Calculated properties

Q: What does DFT-r2SCAN give for the NiCu₂Zn₃(101̄0) surface in P3̄m1, trigonal (3.5 Å film)?
A: The mean nearest-neighbour distance is 2.355 Å, the z_max − z_min of the slab's atomic positions is 3.225 Å and the shortest interatomic distance is 2.268 Å.

Q: What does DFT-HSE06 give for the Hf₂TiRh₃(101) surface in P4/mmm, tetragonal (8.8 Å film)?
A: The average DOS within approximately ±0.2 eV of the Fermi level is 0.598 states/eV per atom.

Q: What does r²SCAN+SOC give for the Sn₃Si₆C(100) surface in Imm2, orthorhombic (7.8 Å film)?
A: The average DOS within approximately ±0.2 eV of the Fermi level is 0.168 states/eV per atom.

Task: estimate the DFT-HSE06 result for a Se-on-I substitution (site 2 of 3) in La₆Ge₃I₅ in P1̄, triclinic (1 in 10).
Answer: substitution energy E_sub 0.0 eV

Task: estimate the r²SCAN+rVV10 result for a Mn-on-vanadium substitution (next to 3 Ge and 7 Si) in V₂Mo₂Ge₃Si₅ in Amm2, orthorhombic (1 in 6).
Answer: average DOS within approximately ±0.4 eV of the Fermi level 0.314 states/eV per atom

Task: estimate the DFT-HSE06 result for the BaCaTe₄(100) surface in P4/nbm, tetragonal (3.4 Å film).
Answer: computed band gap Eg 1.6 eV

Q: What does r²SCAN+SOC give for the Ba₂InPbP(010) surface in P2₁/m, monoclinic (4.7 Å film)?
A: The ionization potential is 2.4 eV.

Task: estimate the DFT-PBEsol result for the Pd₂Ni(100) surface in C2/m, monoclinic (9.8 Å film).
Answer: mean nearest-neighbour distance 2.490 Å, z_max − z_min of the slab's atomic positions 9.046 Å and shortest interatomic distance 2.417 Å

Q: What does LDA (VWN) give for YLuCl₂Br₄ in C2, monoclinic (remark: doubtful: it includes the strain energy of another functional's geometry)?
A: The ΔH_mix relative to YClBr₂ (C2/m) and LuClBr₂ (C2/m) is 0.109 meV/atom.

Q: What does DFT-PBEsol give for a Sr-on-La substitution in LaIn₂Sn in P4/mmm, tetragonal (1 in 8)?
A: The average DOS within approximately ±0.4 eV of the Fermi level is 0.505 states/eV per atom.

Q: What does DFT-PBEsol give for Li₂MgZnN₂ in R3m, rhombohedral (remark: without LO-TO splitting)?
A: The maximum zone-center phonon frequency (no LO-TO splitting) is 551 cm-1.

Q: What does DFT-PBEsol give for BaAu₅ in P6/mmm, hexagonal?
A: The atomic volume is 22 Å^3/atom.
When it is measured, the volume is 21.23 Å³/atom (diffraction).

Task: estimate the DFT-HSE06 result for a Sn-on-Ga substitution in HfFeCoGa in F4̄3m, cubic (1 in 8).
Answer: average DOS within approximately ±0.4 eV of the Fermi level 0.529 states/eV per atom

Task: estimate the PET-MAD-S 1.6 (machine-learned potential) result for In₂TeS in Pmn2₁, orthorhombic (remark: doubtful: it relaxed to a cell whose proportions differ from the given one's by over 8%).
Answer: polycrystalline shear modulus in the Voigt-Reuss-Hill approximation 16.22 GPa, Hill Young's modulus EH 40.00 GPa, Poisson's ratio (Voigt–Reuss–Hill average) 0.233, polycrystalline P-wave velocity 2.910 km s⁻¹, vt (polycrystal) 1.717 km s⁻¹ and Debye characteristic temperature from elastic data 183.6 K

Q: What does HISS give for CaZrO₃ in Cmcm, orthorhombic?
A: The computed band gap Eg is 5.5 eV.

Task: estimate the r²SCAN+SOC result for the MgZr₃Pt₂PdAl₂(010) surface in Amm2, orthorhombic (12.4 Å film).
Answer: WF 3.9 eV

Q: What does HSE06+D3(BJ) give for an ultrathin sheet of AsP in R3̄m, rhombohedral (2 layers)?
A: The computed band gap Eg is 1.8 eV.
In experiments on bulk P0.5As0.5 (alloy, Cmce), the band gap is 0.26 eV (absorption edge from polarised infrared reflection).

Task: estimate the r²SCAN+SOC result for the Mg₂RhAl₃(101̄0) surface in P6₃/mmc, hexagonal (13.6 Å film).
Answer: average DOS within approximately ±0.2 eV of the Fermi level 0.392 states/eV per atom

Q: What does DD-RSH-CAM give for a neutral interstitial H atom in RbScS₂O₈ in P3̄, trigonal (36-atom cell)?
A: The total spin magnetic moment of the cell is 1 μB and the highest spin moment of any atom is 0.863 μB.

Task: estimate the DFT-r2SCAN result for Ge substituting for Ga (14-fold site) in MnCo4Ga3 in R-3m (1 in 12).
Answer: average DOS within approximately ±0.4 eV of the Fermi level 0.569 states/eV per atom, total spin magnetic moment of the cell 22.84 μB and highest spin moment of any atom 3.182 μB

Q: What does PET-OMAD-S (machine-learned potential) give for Zn substituting for Ge in V6IrGe in Pm-3 (1 in 4)?
A: The substitution energy E_sub is 1.6 eV.

Q: What does TM give for a neutral Ag vacancy in Mg4Pt2Ag in R-3m (28-atom cell)?
A: The average DOS within approximately ±0.4 eV of the Fermi level is 0.338 states/eV per atom.

Task: estimate the r²SCAN+SOC result for a Pt-on-Ti substitution (3-fold site) in Ti₈C₅ in R3̄m, rhombohedral (1 in 16).
Answer: average DOS within approximately ±0.4 eV of the Fermi level 0.518 states/eV per atom

Task: estimate the SevenNet-l3i5 (machine-learned potential) result for the MnGa₂O₄(010) surface in C2/m, monoclinic (6.0 Å film) (remark: not the ground state).
Answer: surface energy σ 0.8 J/m²